Computed values

Q: What does HSE06 give for chalcopyrite CdSnP₂ (space group I4̄2d)?
A: The volume is 25.5 Å³ per atom.

Task: estimate the r2SCAN result for BaGa₄ (space group I4/mmm).
Answer: volume 22.4 Å³ per atom
In the lab, BaGa4 (I4/mmm) shows a volume of 22.48 Å³/atom (diffraction).

Task: estimate the r2SCAN+rVV10 result for nevskite (BiSe).
Answer: volume 30.1 Å³ per atom
Experiment gives BiSe (Fm-3m) a volume of 26.87 Å³/atom (diffraction).

Q: What does r2SCAN give for ordered Sr₀.₅Ca₀.₅O₂ (space group P4/mmm)?
A: The volume is 13.0 Å³ per atom.

Task: estimate the r2SCAN+U result for KNi₃(PO₄)(P₂O₇) (space group P2₁/c).
Answer: volume 11.2 Å³ per atom
As measured, KNi3(PO4)(P2O7) (P21/c) has a volume of 11.23 Å³/atom (296 K, diffraction).

Q: What does r2SCAN give for TaFe (space group R3̄m)?
A: The volume is 14.6 Å³ per atom.

Task: estimate the r2SCAN result for L21 Co₂TiAl.
Answer: volume 12.3 Å³ per atom

Q: What does r2SCAN give for YNi₂Ge₂ (space group I4/mmm)?
A: The volume is 15.9 Å³ per atom.

Q: What does r2SCAN+rVV10 give for As₂TeS₂ (space group C2/m)?
A: The volume is 24.7 Å³ per atom.

Task: estimate the r2SCAN result for ScFeGe (space group P6̄2m).
Answer: volume 16.4 Å³ per atom

Q: What does r2SCANh give for Ti₂VO₄ (space group C2/m)?
A: The volume is 11.0 Å³ per atom.

Q: What does r2SCAN give for HfFe3B2 (space group P6/mmm)?
A: The volume is 10.5 Å³ per atom.

Q: What does r2SCAN give for MnNi₉Ga₂ (space group P4/mmm)?
A: The volume is 11.1 Å³ per atom.

Task: estimate the r2SCAN+rVV10 result for BaSe₃ (space group P4̄2₁m).
Answer: volume 28.2 Å³ per atom
In experiments on it, the volume is 28.15 Å³/atom (diffraction).

Q: What does r2SCAN give for Ta₃Ga₂ (space group P4/mbm)?
A: The volume is 16.4 Å³ per atom.

Q: What does r2SCAN give for β-AgVO₃ (space group Cm)?
A: The volume is 12.5 Å³ per atom.
When AgVO3 (C2/c) is measured, the volume is 14.08 Å³/atom (diffraction).